First-principles data

| formula | symmetry | system | method | remark | result | measured |
|---|---|---|---|---|---|---|
| tetragonal BaMnP2Rh | I-4m2 | (100) face, 3.9 Å film | HISS | - | calculated band gap 0.0 eV | - |
| Rb$_{4}$OBr$_{2}$ | I4/mmm | - | MACE-MPA-0 (machine-learned potential) | - | volume 38 Å^3/atom | volume = 36.52 Å³/atom (diffraction) |
| Ru$_{2}$ZrSiGe | I4mm | - | HSE | - | near-Fermi-level density of states (DOS, window half-width ≈ 0.4 eV) 0.275 states/eV per atom; Hill shear modulus 84.76 GPa; E$_{Hill}$ 222.6 GPa; maximum phonon frequency at Γ (simulation cell) 447.1 cm-1; energy of mixing ΔE$_{mix}$ (reference states: ZrRu$_{2}$Si$_{2}$ and ZrRu$_{2}$Ge$_{2}$, both in space group I4/mmm) -6.652 meV/atom; ν$_{VRH}$ 0.313 | - |
| AlCu$_{3}$Ca$_{2}$Ge$_{4}$ | P$\bar{4}$m2 | neutral $\mathrm{Ge_{Cu}}$ center (8-fold site), 30-atom cell, μ$_{i}$ = μ$_{i}$(pure element) | GGA-PBEsol | - | defect formation enthalpy ΔH$_{f}$ 1.0 eV | - |
| BiAuPtBaSb | P2$_{1}$/m | - | HSE | doubtful: it includes the strain energy of another functional's geometry | ΔE$_{f}$ -0.8 eV per atom | - |
| cubic barium disilicide(0 0 1) slab | - | d$_{slab}$ = 5.0 Å | r2SCAN+SOC | doubtful: it includes the strain energy of another functional's geometry | surface energy 0.7 J m⁻² | - |
| InGaAs$_{2}$ | Pmc2$_{1}$ | - | HSE | - | calculated band gap 0.7 eV | Ga0.5In0.5As (alloy, F-43m): band gap = 0.72 eV (polycrystal, 300 K, direct, n = 5e16 to 2.5e18 cm-3, photoconductivity) |
| SrAg2Al3 | P6/mmm | Zn substituting for Ag, 1 in 12 | r²SCAN | doubtful | near-Fermi-level density of states (DOS, window half-width ≈ 0.4 eV) 0.244 states/eV per atom | - |
| Nb$_{3}$ZrMg$_{4}$N$_{8}$ | R$\bar{3}$m | $\mathrm{W_{Nb}}$ center, 1 of 6 replaced | HSE12s | - | near-Fermi-level density of states (DOS, window half-width ≈ 0.4 eV) 0.224 states/eV per atom | - |
| MnNiF6 | R-3 | (11-20) surface, 12.4 Å film | PBEsol+DMFT | - | calculated band gap 2.8 eV | - |
| AuRbSeS$_{2}$ | C2/c | - | PET-MAD-S 1.6+D3(BJ) (machine-learned potential) | without LO-TO splitting | maximum zone-center phonon frequency (no LO-TO splitting) 354 cm-1 | - |
| CrInCuS$_{4}$ | Imma | neutral $\mathrm{Cr_{i}}$ center, supercell of 28 atoms | MGGAC | - | near-Fermi-level density of states (DOS, window half-width ≈ 0.4 eV) 0.263 states/eV per atom; spin polarization around the Fermi energy 51.57 %; total magnetic moment per cell 14 μ_B; maximum local spin moment 2.954 μ_B | - |
| Al$_{2}$GaSc$_{3}$N$_{6}$ | P$\bar{3}$m1 | neutral $\mathrm{V_{Sc}}$ center (site 1 of 2), 48-atom cell, μ$_{i}$ = μ$_{i}$(pure element) | GGA-PBEsol | doubtful | defect formation enthalpy ΔH$_{f}$ 8.8 eV | - |
| MoHf$_{3}$C$_{2}$Si$_{2}$ | P3m1 | neutral $\mathrm{V_{C}}$ center (next to 6 Hf), supercell of 32 atoms | r²SCAN | - | near-Fermi-level density of states (DOS, window half-width ≈ 0.4 eV) 0.350 states/eV per atom | - |
| ZrCo$_{6}$Si$_{4}$ | P$\bar{6}$m2 | - | TASK | - | near-Fermi-level density of states (DOS, window half-width ≈ 0.4 eV) 0.574 states/eV per atom | - |
| Sn$_{2}$Ni$_{2}$NbY | R3m | $\mathrm{Ca_{Y}}$ center, 1 of 4 replaced | DFT-LDA | doubtful: it includes the strain energy of another functional's geometry | ΔE$_{sub}$ 1.2 eV | - |